HS (space group P6<sub>3</sub>mc, no. 186); PET-OMat-S (machine-learned potential) (remark: doubtful: it includes the strain energy of another functional's geometry); formation enthalpy 0.32 eV per atom
Cu2Cd2N (space group P4/mmm), at 6 GPa; DFT-PBE; density of states N(E) averaged over approximately E<sub>F</sub> ± 0.2 eV 0.351 states/eV per atom
Cr<sub>2</sub>HF (space group P-4m2, no. 115); DFT-r2SCAN (remark: not the ground state); magnetic moment per atom 1.55 μB/atom
TaRuBa<sub>2</sub>O<sub>6</sub> (space group Fm-3m, no. 225), +2% uniaxial strain along [001]; DFT-PBEsol; average volume per atom 13.2 A^3/atom
PtNi3Ge2Si2 (space group Pm); DFT-PBEsol; crystallographic density D<sub>x</sub> 8.966 g/cm^3; average nearest-neighbor distance ⟨d<sub>NN</sub>⟩ 2.326 Å; cell parameter a 5.315 Å; b lattice parameter 3.459 Å; c 5.769 Å; angle β between the conventional lattice vectors a and c 90.41 degrees
Pb<sub>2</sub>O<sub>3</sub> (space group Cmcm, no. 63), +2% uniaxial strain along [100]; DFT-PBEsol; average volume per atom 15.3 A^3/atom; vs lab value: unstrained Pb2O3 (P21/c): volume = 15.28 Å³/atom (diffraction)
GaMnPt<sub>2</sub> (space group Fm-3m, no. 225); DFT-PBEsol (remark: doubtful: the cell is unstable against strain in DFT); C11 153.2 GPa; C12 224.6 GPa; C44 81.80 GPa
SnSSe (space group Cc, no. 9), -1.6% uniaxial strain along [010]; DFT-PBEsol; average volume per atom 28.6 A^3/atom
CoFe<sub>3</sub>B<sub>4</sub> (space group Pm, no. 6), +2% uniaxial strain along [001]; DFT-PBE; longest B–neighbour distance in the first coordination sphere 1.796 Å; ⟨ε<sub>⊥</sub>⟩ -0.611 %
α-CsSb; DFT-r2SCAN; computed VBM–CBM gap 0.79 eV; vs lab value: band gap = 0.8 eV
ZrCl<sub>4</sub> (space group P2/c, no. 13), at 6 GPa; HSE06@PBE; computed VBM–CBM gap 4.54 eV
AgIrW<sub>2</sub> (space group Pmm2, no. 25), at 12 GPa; MACE-MPA-0 (machine-learned potential); average volume per atom 15.0 A^3/atom
WPtSe<sub>4</sub> (space group P2/m, no. 10); rev-vdW-DF2; density of states N(E) averaged over approximately E<sub>F</sub> ± 0.2 eV 0.537 states/eV per atom
BiSbTe<sub>3</sub> (space group R3m, no. 160); DFT (LDA) (remark: doubtful: the gap is so narrow that the bands may be crossed or inverted); computed minimum vertical band gap 0.018 eV
P2Se3 (space group P21/c), +2.4% uniaxial strain along [100], other dimensions held; PBE+D3(BJ); average nearest-neighbor distance ⟨d<sub>NN</sub>⟩ 2.304 Å; minimum first-shell distance around P 2.294 Å; longest P–neighbour distance in the first coordination sphere 2.354 Å
WHfC<sub>2</sub> (space group P4/mmm, no. 123), on the lattice of HfTaC2; PET-MAD-S 1.6 (machine-learned potential) (remark: without LO-TO splitting); top zone-centre optical mode 617 1/cm
NiBrI, two-dimensional (2D) nanosheet, on the lattice of NiClI; PBE+U; largest on-site spin moment 1.703 μB
Sb<sub>2</sub>S<sub>3</sub> (space group C2/m, no. 12), -4.5% uniaxial strain along [100], other dimensions held; SevenNet-0+D3(BJ) (machine-learned potential); E<sub>strain</sub> 9.478 meV/atom; axial stress under uniaxial loading (tensile positive) -3.125 GPa
ReVSe<sub>4</sub> (space group P-6m2, no. 187), on the lattice of MoReSe4; PBE+D3(BJ); magnetic moment per atom 0.16 μB/atom
YLaP<sub>2</sub> (space group P4/mmm, no. 123); PET-MAD-S 1.6 (machine-learned potential); average volume per atom 25.4 A^3/atom
Mg<sub>3</sub>Si<sub>2</sub>GeN<sub>6</sub> (space group P31m, no. 157); DFT-PBEsol; average volume per atom 11.2 A^3/atom
PbSnCs<sub>2</sub>Cl<sub>6</sub> (space group P4/mmm, no. 123), -1% biaxial strain in the (001) plane; DFT-PBEsol; E<sub>strain</sub> 1.919 meV/atom; average in-plane normal stress (+ tensile, − compressive) -0.707 GPa
CuLu<sub>2</sub>S<sub>4</sub> (space group I4/mmm, no. 139); DFT-PBEsol; average volume per atom 18.8 A^3/atom
TiF<sub>2</sub>Br<sub>2</sub> (space group Cmmm, no. 65), +1.6% biaxial strain in the (010) plane, other dimensions held; PBE+D3(BJ) (remark: without LO-TO splitting); top zone-centre optical mode 397 1/cm
TlKCl<sub>2</sub> (space group P-3m1, no. 164); RPBE; directional harmonic mean hole mass ⟨1/m<sub>h</sub>*⟩⁻¹ 1.690 m_e; shear modulus (VRH average) 6.69 GPa; isotropic Young's modulus in the Voigt–Reuss–Hill (VRH) scheme 17.53 GPa; C11 22.60 GPa; C12 11.83 GPa
wurtzite AlAs, +3% biaxial strain in the (0001) plane; DFT-PBEsol; minimum optical phonon frequency ω<sub>min</sub> at the Γ point (imaginary modes negative) 68.28 1/cm
IrRu (space group P-6m2, no. 187); DFT-PBE; average volume per atom 14.1 A^3/atom
Au2In5 (space group I4/mmm), at 8 GPa; TPSS; average volume per atom 20.5 A^3/atom
SrCsBr<sub>3</sub> (space group Pnma, no. 62); DFT (LDA); average volume per atom 36.5 A^3/atom
stishovite (SiO2) (space group P42/mnm); PET-OMat-S (machine-learned potential); C44 228.8 GPa; isotropic Poisson ratio (VRH) 0.204; aggregate compressional wave velocity V<sub>P</sub> 11.29 km/s; transverse sound velocity v<sub>t</sub> of the polycrystalline aggregate 6.886 km/s; θ<sub>D</sub> from the mean sound velocity 1130 K; vs lab value: C44 = 258 GPa (stishovite, Brillouin scattering), Poisson's ratio = 0.204 (ultrasonic sound velocities), longitudinal speed of sound = 11.92 km/s (stishovite, 300 K), transverse speed of sound = 7.174 km/s (polycrystal, ultrasonic), Debye temperature = 1217 K (stishovite, from elastic constants, from room-temperature mean sound velocity)
beta-AlCo, on the lattice of CoGa; DFT-PBEsol; magnetic moment per atom 0.00 μB/atom
TiSiC<sub>2</sub> (space group P6<sub>3</sub>mc, no. 186); PET-OMat-S+D3(BJ) (machine-learned potential); C44 53.49 GPa; isotropic Poisson ratio (VRH) 0.317; aggregate compressional wave velocity V<sub>P</sub> 8.978 km/s; transverse sound velocity v<sub>t</sub> of the polycrystalline aggregate 4.648 km/s; θ<sub>D</sub> from the mean sound velocity 684.0 K